SevenNet-l3i5+D3(BJ) (machine-learned potential) run on InAl3O6 (R3) finished: ΔH_f = -2.69 eV atom⁻¹
GFN1-xTB (tight binding) run on dititanium carbide (Ti₂C) (No. 227), (001) biaxial strain, ε = +3% finished: E_strain = 19.05 meV atom⁻¹, average in-plane normal stress (+ tensile, − compressive) = 7.040 GPa
PBE run on CuAlSSe (R3m), -1.5% biaxial strain in the (11-20) plane finished: min. optical phonon freq. at Γ (imag. as negative) = 54.31 cm⁻¹
LDA run on Ta2GaAl (Cmmm) finished: ΔH_f = -0.20 eV atom⁻¹
PBEsol run on CsCl-type VRu finished: average volume per atom = 13.1 Å³/atom; vs experimental value: volume 13.37 Å³/atom (diffraction)
GLLB-SC run on demicheleite-(Br) (bismuth sulfobromide), (100) biaxial strain, ε = +3% finished: directionally averaged hole effective mass (harmonic mean) = 0.995 m_e
optB86b-vdW run on tantalum nitride (TaN) (No. 194) finished: electronic density of states at the Fermi level N(E_F) = 0.276 states/eV per atom, Fermi-surface average of v_F = 4.529 10⁵ m/s, energy relative to the P6̄2m phase = 223.7 meV atom⁻¹
PET-OMat-S (machine-learned potential) run on MnFe₂ (No. 12), (001) biaxial strain, ε = +0.75% finished: average volume per atom = 11.2 Å³/atom
PBEsol run on Ta₃Nb₂C₅ (No. 12), (010) biaxial strain, ε_∥ = +2.4%, ε_⊥ = 0 finished: density of electronic states g(E) within roughly 0.2 eV on either side of the Fermi level = 0.351 states/eV per atom, E_strain = 28.26 meV atom⁻¹, average in-plane normal stress (+ tensile, − compressive) = 17.19 GPa
PET-OMat-S (machine-learned potential) run on zincblende indium antimonide (No. 216) finished: K_0 = 38 GPa; vs experimental value: bulk modulus 48.31 GPa
PET-MAD-S 1.6 (machine-learned potential) run on Pb₂SSe (No. 166) finished: stiffness matrix element C44 = 39.19 GPa, ν_H = 0.294, speed of sound (longitudinal, polycrystalline) = 3.303 km s⁻¹, transverse elastic wave velocity in the polycrystal = 1.783 km s⁻¹, θ_D from the mean sound velocity = 194.8 K
MACE-MPA-0 (machine-learned potential) run on SnSiO₄ (No. 65), (010) biaxial strain, ε = -0.75% finished: E_strain = 2.518 meV atom⁻¹, average in-plane normal stress (+ tensile, − compressive) = -5.354 GPa
LAK run on NaNiTe2 (C2/c) (remark: doubtful: it includes the strain energy of another functional's geometry) finished: ΔH_f = -0.34 eV atom⁻¹
PBEsol run on WTeO₆ (No. 14) finished: energy relative to the P4mm phase = -38.56 meV atom⁻¹
HSE06 run on molybdenum trisulfide (MoS₃) (No. 11) finished: computed smallest direct gap = 1.237 eV
PBE run on HfNbN₂ (No. 156) (remark: doubtful) finished: mean bond length between the Hf site and its 4 nearest neighbours = 2.102 Å